{"formula": "NiIrSi4", "sg": "R-3m, #166", "xc": "OFR2", "DOS near E_F (about ±0.2 eV) [states/eV per atom]": 0.207}
{"formula": "In2Zn2NiPdTi2", "sg": "P-4m2, #115", "xc": "vdW-DF-cx", "DOS near E_F (about ±0.2 eV) [states/eV per atom]": 0.527}
{"formula": "TaWMo2Si8", "sg": "Pmmm", "xc": "PET-OMat-S (machine-learned potential)", "G_VRH [GPa]": 154.2, "E_VRH [GPa]": 367.5, "Poisson's ratio ν_H in the Hill approximation": 0.192, "longitudinal sound velocity v_l (polycrystalline) [km/s]": 7.205, "transverse acoustic velocity v_T in polycrystalline form [km/s]": 4.450, "Debye temperature from elastic wave velocities [K]": 608.0}
{"formula": "WVS2Te2", "sg": "P3m1, #156", "case": "at the lattice parameters of NbWS2Te2", "xc": "DFT-HSE06", "magnetic moment [μB/atom]": 0.2}
{"formula": "ZnCuNi2", "sg": "C2/m, #12", "xc": "DFT-PBEsol", "lowest optical-branch frequency at the BZ center (negative for an imaginary mode) [1/cm]": 132.5}
{"formula": "LuYPd4Al2", "sg": "P-6m2", "xc": "PET-OMat-S (machine-learned potential)", "lowest optical-branch frequency at the BZ center (negative for an imaginary mode) [1/cm]": 75.07}
{"formula": "ReLiO4", "sg": "I-4, #82", "expt.": "ReLiO4 (P-1): volume 14.47 Å³/atom (diffraction)", "xc": "DFT-PBEsol", "atomic volume [Å3/atom]": 25}
{"formula": "MgCeSn", "sg": "I4/mmm", "case": "+3% biaxial strain in the (100) plane", "xc": "PET-OMat-S (machine-learned potential)", "strain energy [meV per atom]": 12.55, "avg. in-plane stress (+ = tension) [GPa]": 2.223}
{"formula": "Al2B5N6P", "sg": "R3m, #160", "xc": "DFT-PBEsol", "DOS near E_F (about ±0.4 eV) [states/eV per atom]": 0.046}
{"formula": "SnCoCdSe4", "sg": "I-4, #82", "xc": "DFT-r2SCAN", "remark": "not the ground state", "lowest optical-branch frequency at the BZ center (negative for an imaginary mode) [1/cm]": 58.74}
{"formula": "NaLi3Sr2O4", "sg": "Cm", "xc": "B3PW91", "calculated E_gap [eV]": 5.4}
{"formula": "Cr3Ge", "sg": "Pm-3n, #223", "case": "ε_biax = -3% in the (001) plane", "xc": "DFT-HSE06", "remark": "without LO-TO splitting", "highest phonon wavenumber at q = 0 (without LO–TO splitting) [1/cm]": 387}